Computed values

According to GFN1-xTB (tight binding), Ge10SiC in Cm (at a pressure of 4 GPa) has a cell volume per atom of 21.0 Å3/atom. At the PET-OMat-S (machine-learned potential) level, Co2CuAl in P4/mmm shows a cell volume per atom of 11.6 Å3/atom. At the BLYP+D3(BJ) level, Se in R-3m (at a pressure of 8 GPa) shows a cell volume per atom of 21.7 Å3/atom. In the lab, Se (P21/c) at ambient pressure shows a volume of 29.25 Å³/atom (150 K, diffraction). According to PET-OMAD-S (machine-learned potential), CaAl2P2 in R-3m has a cell volume per atom of 20.9 Å3/atom. At the PET-MAD-S 1.6 (machine-learned potential) level, Pd3Sn4 in R-3m shows a cell volume per atom of 21.2 Å3/atom. At the rev-vdW-DF2 level, MgGeO3 in P21/m (at a pressure of 3 GPa) shows a cell volume per atom of 11.6 Å3/atom. In the lab, MgGeO3 (C2/c) at ambient pressure shows a volume of 10.88 Å³/atom (293 K, diffraction). At the SevenNet-l3i5 (machine-learned potential) level, Fe5IrSi2 in P-4m2 shows a cell volume per atom of 11.4 Å3/atom. According to r2SCAN, YCrPt6 in P4/mmm has a cell volume per atom of 16.0 Å3/atom. According to PBEsol, AgIn3Sb2Se2 in P-4m2 has a cell volume per atom of 30.9 Å3/atom. At the vdW-DF-cx level, SrAsH in R3m (biaxially strained by +1.5% in the (0001) plane) shows a cell volume per atom of 22.2 Å3/atom. According to optB88-vdW, NiIn4 in Im-3m has a cell volume per atom of 24.1 Å3/atom. At the PBEsol level, CaPdGe in P21/c shows a cell volume per atom of 20.0 Å3/atom. According to LAK, rock-salt YSe has a cell volume per atom of 24.8 Å3/atom. In experiments on it, the volume is 23.19 Å³/atom (diffraction). According to rigid-ion Morse (force field), CaGeO3 wollastonite in P-1 (biaxially strained by +2.4% in the (001) plane) has a cell volume per atom of 14.8 Å3/atom. Measurements on unstrained CaGeO3 (P-1) find a volume of 14.31 Å³/atom (diffraction). At the PBEsol level, BaPbNCl in Pmm2 (at 6 GPa) shows a cell volume per atom of 23.2 Å3/atom. According to PBEsol+D3(BJ), CsCl-type LuZn (biaxially strained by -2.4% in the (001) plane) has a cell volume per atom of 18.9 Å3/atom. As measured, unstrained LuZn (Pm-3m) has a volume of 21.27 Å³/atom (diffraction).